Computed values

Q: What does r2SCAN-L give for Cl substituting for O in Ca4PtBiO (I4mm) (1 in 5)?
A: The D(E) averaged from about 0.4 eV below to about 0.4 eV above E$_F$ is 0.336 states/eV per atom.

Q: What does DFT (PBEsol) give for Cd substituting for Mg in Mg$_3$Y$_3$Cu$_2$Ga (P$\bar{6}$2m, no. 189) (1/9 substitution)?
A: The D(E) averaged from about 0.4 eV below to about 0.4 eV above E$_F$ is 0.716 states/eV per atom.

Task: estimate the HISS result for the (11$\bar{2}$0) facet of NbCu$_2$ (P6/mmm, no. 191) (10.6 Å thick layer).
Answer: D(E) averaged from about 0.2 eV below to about 0.2 eV above E$_F$ 0.553 states/eV per atom

Q: What does hybrid DFT (HSE06) give for Fe substituting for Cd in rock-salt CdS (Fm-3m) (1 in 27) (remark: doubtful: a hybrid seldom loses a moment, so this one has probably kept a false state from its start)?
A: The theoretical energy separation between the highest filled and lowest empty states is 1.924 eV.

Q: What does hybrid DFT (HSE06) give for Zr$_3$TaSi$_2$ (Fmm2, no. 42)?
A: The theoretical E$_{gap}$ is 0.00 eV.

Task: estimate the DFT (PBEsol) result for Te substituting for Br in NaHClBr (Cm) (1 in 9).
Answer: unit cell dimension a 7.920 angstrom, b 4.208 angstrom, c 6.572 angstrom, average nearest-neighbor distance at the doped site 1.733 angstrom and relative change in volume per atom 0.187 %

Q: What does DFT (PBEsol) give for HfWNiSi$_3$ (Pm, no. 6)?
A: The V/N is 14.5 A^3/atom.

Task: estimate the DFT (PBEsol) result for Hf substituting for Ti in TiIr$_2$Ga (P4/mmm, no. 123) (1/8 substitution).
Answer: substitution energy -0.08 eV

Task: estimate the r2SCAN+D4 result for the (101) facet of NaBeP (P4/nmm, no. 129) (13.0 Å thick layer).
Answer: electron affinity (EA) 3.54 eV

Q: What does DFT-LDA give for Ca$_2$CdHgGe$_2$ (P$\bar{4}$m2, no. 115)?
A: The D(E) averaged from about 0.4 eV below to about 0.4 eV above E$_F$ is 0.314 states/eV per atom.

Task: estimate the hybrid DFT (HSE06) result for Cs$_4$MgAsP (R3m, no. 160).
Answer: G$_{Hill}$ 5.08 GPa, Hill-averaged Young's modulus 13.40 GPa, ΔE$_{mix}$ vs. R$\bar{3}$m Cs$_4$MgAs$_2$ and R$\bar{3}$m Cs$_4$MgP$_2$ 0.681 meV atom⁻¹, VRH Poisson's ratio 0.319, polycrystalline longitudinal elastic wave velocity v$_l$ 2.409 km/s and transverse acoustic velocity v$_T$ in polycrystalline form 1.243 km/s

Q: What does hybrid DFT (HSE06) give for a neutral native Ni interstitial in K$_2$PdNiH$_6$ (P$\bar{3}$m1, no. 164) (30 atoms per supercell)?
A: The D(E) averaged from about 0.4 eV below to about 0.4 eV above E$_F$ is 0.089 states/eV per atom.

Q: What does mBEEF give for TiGeO$_4$ (P2$_1$2$_1$2, no. 18)?
A: The theoretical max. energy gap near E$_F$ is 2.634 eV and the theoretical energy separation between the highest filled and lowest empty states is 2.634 eV.

Task: estimate the DFT-LDA result for neutral Sc on the Cu site in ScCuZnAl (F$\bar{4}$3m, no. 216) (32 atoms per supercell).
Answer: D(E) averaged from about 0.4 eV below to about 0.4 eV above E$_F$ 0.426 states/eV per atom

Task: estimate the DFT (r2SCAN) result for Sr substituting for K (site 1 of 2) in K$_3$LaBr$_6$ (R$\bar{3}$, no. 148) (1/12 substitution) (remark: doubtful: the moment doesn't fit the electron count, so bands are partly filled on this k-mesh).
Answer: total spin magnetic moment of the cell 0.547 Bohr magnetons and largest atomic spin magnetic moment 0.210 Bohr magnetons

Task: estimate the BEEF-vdW result for Hf2MoTi2S5Se5 (Cm) (remark: doubtful: it includes the strain energy of another functional's geometry).
Answer: ΔH$_f$ -1.14 eV atom⁻¹

Task: estimate the hybrid DFT (HSE06) result for Pt substituting for Mg in MgO$_2$ (Pa$\bar{3}$, no. 205) (x_Pt = 25%).
Answer: theoretical max. energy gap near E$_F$ 1.625 eV, theoretical energy separation between the highest filled and lowest empty states 0.000 eV, total spin magnetic moment of the cell 2 Bohr magnetons and largest atomic spin magnetic moment 0.321 Bohr magnetons
When MgO2 (Pa-3) is measured, the optical gap is 4.41 eV (nanostructure, UV-Vis absorption).

Q: What does hybrid DFT (HSE06) give for Sc substituting for Ca in a sheet of CaS$_2$O$_6$ (1/4 substitution)?
A: The electron affinity (EA) is 1.94 eV.

Task: estimate the DFT (r2SCAN) result for the (11$\bar{2}$0) facet of MgGa (P$\bar{6}$m2, no. 187) (7.9 Å thick layer).
Answer: D(E) averaged from about 0.2 eV below to about 0.2 eV above E$_F$ 0.372 states/eV per atom

Q: What does DFT (r2SCAN) give for the (110) facet of MgVRu$_2$ (P4/mmm, no. 123) (8.4 Å thick layer)?
A: The E$_{surf}$ is 2.39 J m⁻².

Task: estimate the SevenNet-0+D3(BJ) (machine-learned potential) result for a neutral Bi vacancy (site 3 of 3) in Sc$_2$Bi$_3$SbTe$_9$ (P1, no. 1) (30-atom supercell, referenced to the pure elements).
Answer: ΔE$_f$ 1.31 eV

Q: What does DFT (PBEsol) give for Mn$_3$FeCo$_4$ (Pmm2, no. 25) (remark: doubtful)?
A: The magnetization M is 0.20 Bohr magnetons per atom.

Q: What does r2SCAN+SOC give for a neutral Sb vacancy in CsSnSb (C2/m, no. 12) (36-atom supercell, referenced to the pure elements) (remark: doubtful: it includes the strain energy of another functional's geometry)?
A: The ΔE$_f$ is 0.96 eV.

Task: estimate the PET-MAD-S 1.6 (machine-learned potential) result for SrNiS$_2$O (Cmcm, no. 63) (remark: doubtful: the cell and its end members may not have kept one structure).
Answer: ΔE$_{mix}$ vs. P63/mmc SrNiO$_3$ and P63/mmc SrNiS$_3$ 61.08 meV atom⁻¹